CaAl$_2$ThO$_6$ in No. 31 | DFT-r2SCAN | volume 10.5 Å³/atom
CdS in No. 194 | r2SCAN+rVV10 | volume 23.8 Å³/atom; vs experiment: CdS (F-43m): volume 24.81 Å³/atom (diffraction)
LaMn$_2$AsN in No. 63 | DFT-r2SCAN | volume 16.6 Å³/atom
MnAs$_3$ in No. 204 | DFT-r2SCAN | volume 20.7 Å³/atom